DFT results

Task: estimate the r²SCAN result for a (1 1 0)-oriented surface of t-VLaO<sub>4</sub> (5.3 Å film).
Answer: computed E<sub>gap</sub> 3.72 eV
In the lab, VLaO4 (P21/c) shows an optical gap of 3.4 eV (roughly, from a Tauc plot that assumes an indirect gap, at room temperature, by diffuse reflectance, on a polycrystal).

Q: What does PBEsol give for AlTi<sub>2</sub>N [P6<sub>3</sub>/mmc]?
A: The length of lattice vector a is 2.968 Å and the unit-cell parameter c is 13.54 Å.
When AlTi2N (P63/mmc) is measured, a = 2.991, c = 13.619 Å (H phase).

Task: estimate the PBE result for ordered Mg<sub>0.5</sub>Zn<sub>0.5</sub>O [R-3m].
Answer: V/N 9.9 Å³/atom

Q: What does PBE give for the (010) surface of In4AlGaAs6 [Cm] (18.9 Å film) (remark: doubtful: it includes the strain energy of another functional's geometry)?
A: The surface formation energy is 0.50 J/m².

Q: What does PBE give for the (10-10) surface of w-BN [P63mc] (13.2 Å film) (remark: doubtful: it includes the strain energy of another functional's geometry)?
A: The surface formation energy is 1.97 J/m².

Task: estimate the LDA result for a neutral O vacancy (site 3 of 4) in Mg4CdZnO6 [P2/m] (24-atom cell, from the pure elements) (remark: doubtful: it includes the strain energy of another functional's geometry).
Answer: formation energy E<sub>f</sub> 7.08 eV

Q: What does PBE+D3(BJ) give for a (11-20)-oriented surface of ordered CaCl<sub>1.5</sub>Br<sub>0.5</sub> [P-6m2] (7.1 Å film) (remark: doubtful: it includes the strain energy of another functional's geometry)?
A: The surface formation energy is 0.23 J/m².

Q: What does PET-OMat-S (machine-learned potential) give for RuAlSc<sub>2</sub> [P4/mmm]?
A: The B<sub>0</sub> is 105 GPa.

Task: estimate the HSE06@PBE result for GaAs.
Answer: computed E<sub>gap</sub> 0.93 eV
Measurements on GaAs (F-43m) find a band gap of 1.42 eV (298 K, direct).

Task: estimate the PET-OMAD-S (machine-learned potential) result for a (11-20)-oriented surface of AlB2-type Ga<sub>2</sub>Ca (8.6 Å film).
Answer: surface formation energy 0.98 J/m²

Q: What does r²SCAN give for NbSr<sub>3</sub>O<sub>4</sub> [Pm-3m]?
A: The V/N is 15.2 Å³/atom.

Task: estimate the PBE result for Mg<sub>6</sub>SeS<sub>2</sub>Te<sub>3</sub> [P-62m].
Answer: ρ 4.083 g cm⁻³, average nearest-neighbor distance 2.778 Å, length of lattice vector a 6.894 Å, unit-cell parameter c 6.638 Å, average nearest-neighbor distance around S (CN = 6) 2.739 Å and average nearest-neighbor distance around Se (CN = 6) 2.829 Å

Task: estimate the PBEsol+SOC result for a (0001)-oriented surface of trigonal Te (10.0 Å film).
Answer: surface formation energy 0.46 J/m²

Task: estimate the PBE result for ordered Al<sub>0.25</sub>Ga<sub>0.75</sub>Sb [P-43m].
Answer: length of lattice vector a 6.219 Å

Q: What does PBE give for the (001) surface of Al4GeO8 [C2/m] (22.9 Å film)?
A: The computed E<sub>gap</sub> is 1.95 eV.

Task: estimate the HSE06@PBE result for a (1 0 0)-oriented surface of YAP (AlYO<sub>3</sub>) (5.3 Å film).
Answer: electron affinity (EA) 2.17 eV

Task: estimate the r²SCAN+rVV10 result for a (1 1 0)-oriented surface of TiHf<sub>2</sub>C<sub>3</sub> [I4/mmm] (9.1 Å film).
Answer: computed E<sub>gap</sub> 0.00 eV

Q: What does r²SCAN+D3(BJ) give for a (11-20)-oriented surface of Ga<sub>2</sub>InAs<sub>2</sub>Sb [P3m1] (6.4 Å film)?
A: The electron affinity (EA) is 4.57 eV.

Task: estimate the PBE result for a (0 0 1)-oriented surface of Ti<sub>2</sub>FeS<sub>4</sub> [C2/m] (5.0 Å film) (remark: doubtful).
Answer: vacuum work function 5.17 eV

Task: estimate the PBE+D3(BJ) result for P<sub>S</sub> (site 3 of 4) in ReMoS<sub>4</sub> [P-1] (1 in 16).
Answer: length of lattice vector a 3.114 Å, unit-cell parameter b 5.413 Å, unit-cell parameter c 12.42 Å, avg. dopant–NN distance (3 neighbors) 2.434 Å and relative change in volume per atom -0.718 %

Q: What does PBEsol give for In<sub>Au</sub> in CuAu<sub>2</sub> [P-3m1] (1 in 18)?
A: The length of lattice vector a is 2.858 Å, the unit-cell parameter c is 6.567 Å, the avg. dopant–NN distance (12 neighbors) is 2.830 Å and the relative change in volume per atom is 0.886 %.

Task: estimate the LDA result for Cl<sub>S</sub> in PdPtSe<sub>3</sub>S [P2<sub>1</sub>] (1 in 4) (remark: doubtful: it includes the strain energy of another functional's geometry).
Answer: substitution energy E<sub>sub</sub> -0.27 eV

Q: What does optB88-vdW give for V<sub>O</sub><sup>0</sup> (next to 2 Ta and 1 W) in TaWO<sub>4</sub> [P-42<sub>1</sub>m] (24-atom cell)?
A: The density of states within about 0.4 eV of the Fermi energy is 0.382 states/eV per atom.

Q: What does MACE-MPA-0 (machine-learned potential) give for Zn<sub>Al</sub> (next to 8 Al and 4 Ti) in AlGaTi [I-4m2] (1 in 8)?
A: The substitution energy E<sub>sub</sub> is 0.16 eV.

Q: What does PBE give for TiSiC<sub>2</sub> [P3m1] (remark: doubtful)?
A: The mean high-frequency relative permittivity is 13.92 and the directionally averaged long-wavelength refractive index is 3.731.

Task: estimate the HSE06@PBE result for a (1 0 1)-oriented surface of rutile-type SiO<sub>2</sub> (4.5 Å film).
Answer: computed E<sub>gap</sub> 7.15 eV
Experiment gives bulk SiO2 (P42/mnm) an optical gap of 8.75 eV (single crystal, 290 K, optical absorption threshold).

Task: estimate the r²SCAN result for a (1 0 0)-oriented surface of tetragonal ZrOS (9.0 Å film).
Answer: electron affinity (EA) 4.24 eV

Q: What does PBE+D3(BJ) give for Sb<sub>Te</sub> in ordered W<sub>0.5</sub>Mo<sub>0.5</sub>S<sub>1.5</sub>Te<sub>0.5</sub> [P3m1] (1 in 4)?
A: The length of lattice vector a is 3.212 Å, the unit-cell parameter c is 12.55 Å, the avg. dopant–NN distance (3 neighbors) is 2.792 Å and the relative change in volume per atom is -0.641 %.

Task: estimate the LDA result for PbMg<sub>3</sub>O<sub>4</sub> [I4mm] (remark: doubtful).
Answer: m<sub>h</sub>* (harmonic average over directions) 1.605 mₑ

Task: estimate the r²SCAN result for Ti<sub>Ir</sub><sup>0</sup> in IrTiSi<sub>2</sub> [P2<sub>1</sub>/m] (32-atom cell, from the pure elements).
Answer: formation energy E<sub>f</sub> 0.84 eV

Q: What does WC give for HfO2 [P42/nmc]?
A: The computed max. energy gap near E<sub>F</sub> is 4.576 eV and the computed HOMO-LUMO energy gap ΔE<sub>HL</sub> is 4.576 eV.
Measurements on HfO2 (amorphous) find a band gap of 5.7 eV (electron energy loss spectroscopy).

Task: estimate the PBE+D3(BJ) result for SnNbS<sub>2</sub>Se<sub>2</sub> [P2/m].
Answer: V/N 22.5 Å³/atom